First-principles data

Formula	Symmetry	Case	Method	Bulk modulus [GPa]	measured
InBN2	P-4m2	+0.5% biaxial strain in the (110) plane	PBEsol	215	-
rock-salt SnTe	Fm-3m	-	PBEsol	48	bulk modulus = 37.8 GPa (isotropic average of measured elastic constants)